witherite (barium carbonate) was studied in DFT (r2SCAN), where its lattice constant a equals 6.450 Å, its lattice parameter b equals 5.346 Å and its lattice parameter c equals 8.981 Å. Experimentally, it has a = 6.428, b = 5.316, c = 8.892 Å (diffraction, on the paper's own axes).
Au2HfAl (Fm-3m) was studied in HSE06+D3, where its lattice constant a equals 6.486 Å. Experiment gives it a = 6.55 Å (Cu2AlMn type, from two-phase alloy of this nominal composition, X-ray powder diffraction).